Simulation summary

According to PBEsol, orthorhombic HfZrTa2NbC5 [Imm2] (-3% biaxial strain in the (001) plane) has a V/N of 11.0 Å³ per atom.
According to PBEsol, Ta3Mo4 [R3m] has a V/N of 16.2 Å³ per atom.
According to HSE06, tetragonal Nb2MnFeIr2Al2 [P-4m2] (remark: doubtful: the cell isn't fully relaxed) has an E_f of -0.47 eV atom⁻¹.
According to HSE06, monoclinic Pb2MgCdSn2Se6 [C2] (-1.5% biaxial strain in the (010) plane) has a V/N of 25.8 Å³ per atom.
At the rVV10 level, C2H6Zn [P21/c] shows an E_f of -0.10 eV atom⁻¹.
According to PBEsol+DMFT, tetragonal Fe5Ir [P4/mmm] has a largest local d moment surviving at long times in the paramagnet of 1.891 μB and a maximum instantaneous local moment of a d shell of 2.401 μB.
According to PBEsol, SrAl2O4 [P21] (-1.5% biaxial strain in the (010) plane, other dimensions held) has a calculated minimum vertical band gap of 4.402 eV. As measured, unstrained SrAl2O4 (P21) has an optical gap of 6.5 eV (onset of fundamental absorption in VUV spectra).
At the mBEEF level, TiMoRuIr5 [Pmm2] shows an electronic density of states near the Fermi level (within about 0.2 eV) of 0.521 states/eV per atom.
According to LDA, orthorhombic MoRuCoAl [Pmmm] has a Debye temperature from elastic constants of 416.9 K.
At the PBEsol level, cubic BaTiO3 [Pm-3m] (remark: doubtful) shows a min. optical phonon freq. at Γ (imag. as negative) of -176.8 cm-1.
According to r2SCAN, wolframite-type GaNbO4 has a crystal density of 5.895 g/cm^3, a mean nearest-neighbour (NN) spacing of 1.920 Å, a lattice constant a of 4.616 Å, a lattice parameter b of 5.581 Å, a unit-cell parameter c of 4.957 Å and an angle between the a and c axes of the conventional cell of 90.87 deg.
At the MS2 level, monoclinic Cr4Mo3 [C2/m] shows a R(589 nm) of 63.37 %, an index of refraction at 589 nm of 4.085, an Im(ñ) at 589 nm of 4.331, an index of refraction at 193 nm of 0.747 and an Im(ñ) at 193 nm of 2.940.
At the HSE03 level, tetragonal Cs2AgGeBr5Cl [I4mm] shows a V/N of 32.2 Å³ per atom.
At the PET-OMat-S+D3(BJ) (machine-learned potential) level, monoclinic CuHg2InS4 [Cm] (-3.6% biaxial strain in the (100) plane) shows a V/N of 22.3 Å³ per atom.
At the PBEsol level, trigonal GaAl3SbAs3 [P3m1] (+1.2% biaxial strain in the (0001) plane) shows an energy relative to the unstrained structure of 2.982 meV/atom and an average in-plane normal stress (+ tensile, − compressive) of 1.647 GPa.
At the PBEsol level, hexagonal BaNiO3 [P6_3mc] (+1.5% biaxial strain in the (0001) plane) shows an energy relative to the unstrained structure of 3.508 meV/atom and an average in-plane normal stress (+ tensile, − compressive) of 3.053 GPa.
According to PET-OMAD-S (machine-learned potential), rhombohedral Ga4Al3N2As5 [R3m] has a V/N of 19.1 Å³ per atom.
According to r2SCAN, Sc2Te3 [Fddd] (at 1.5 GPa) has a V/N of 29.3 Å³ per atom. Experimentally, Sc2Te3 (Fddd) at ambient pressure has a volume of 29.41 Å³/atom (298 K, diffraction).
According to r2SCAN, trigonal Ru4RhNi [P3m1] (at 7.5 GPa) has an electronic density of states near the Fermi level (within about 0.2 eV) of 0.950 states/eV per atom.
According to mBJ, Cs3RhF6 [C2/m] (+2% uniaxial strain along [010], other dimensions held) has a calculated minimum vertical band gap of 3.875 eV.
According to OFR2, MnP-type IrSi (+1.5% uniaxial strain along [010]) has a V/N of 14.2 Å³ per atom. In the lab, unstrained IrSi (Pnma) shows a volume of 13.99 Å³/atom (diffraction).
At the SevenNet-l3i5 (machine-learned potential) level, RuGaF6 [R-3] shows a min. optical phonon freq. at Γ (imag. as negative) of 134.1 cm-1.
At the PBEsol level, tetragonal ScCu2O4 [I4_1/a] (on the lattice of GdCu2O4) shows an electronic density of states near the Fermi level (within about 0.4 eV) of 0.427 states/eV per atom, a spin polarization around the Fermi energy of 24.86 %, a Voigt–Reuss–Hill shear modulus of 25.48 GPa, a Hill-averaged Young's modulus of 70.39 GPa, an elastic tensor component C11 of 172.0 GPa and an elastic tensor component C12 of 75.98 GPa.
At the PBEsol level, monoclinic HgBr3 [C2] shows an E_f of -0.48 eV atom⁻¹.
At the PET-OMat-S (machine-learned potential) level, tetragonal Hf2Mn [I4/mmm] (on the lattice of Ta2Mn) shows an elastic tensor component C44 of 33.92 GPa, a Poisson's ratio from the Hill-averaged bulk and shear moduli of 0.382, a longitudinal wave speed c_L in a polycrystal of 4.265 km/s, a polycrystalline transverse sound velocity of 1.861 km/s and a Debye temperature from elastic constants of 249.7 K.
At the r2SCAN level, tetragonal MgSc3Pt2 [P4/mmm] shows a V/N of 19.3 Å³ per atom.
According to r2SCAN, Ca2LaPt2PdGe3 [Amm2] has an electronic density of states near the Fermi level (within about 0.2 eV) of 0.482 states/eV per atom, a Voigt–Reuss–Hill shear modulus of 37.61 GPa, a Hill-averaged Young's modulus of 99.32 GPa, a Poisson's ratio from the Hill-averaged bulk and shear moduli of 0.321, a longitudinal wave speed c_L in a polycrystal of 4.092 km/s and a polycrystalline transverse sound velocity of 2.104 km/s.
According to r²SCAN+rVV10, tetragonal YFeIrSi2 [I-4m2] (-2% biaxial strain in the (001) plane) has a calculated band-gap energy of 0.00 eV.
According to optB88-vdW, monoclinic C6F4I2 [P2_1/c] has an average electron effective mass of 0.73 m₀.
According to r2SCAN, monoclinic Ti2Ta3Si4 [P2_1/c] has an electronic density of states near the Fermi level (within about 0.4 eV) of 0.402 states/eV per atom.
According to LDA, hexagonal Ca2PdCuP2 [P-6m2] (+2% biaxial strain in the (0001) plane) has a V/N of 18.7 Å³ per atom.
According to MEAM (force field), hexagonal CrFe3 [P-6m2] has a Voigt–Reuss–Hill shear modulus of 41.92 GPa, a Hill-averaged Young's modulus of 116.8 GPa, an energy relative to the R-3m phase of 4.16 meV/atom, a Poisson's ratio from the Hill-averaged bulk and shear moduli of 0.393, a longitudinal wave speed c_L in a polycrystal of 5.556 km/s and a polycrystalline transverse sound velocity of 2.331 km/s.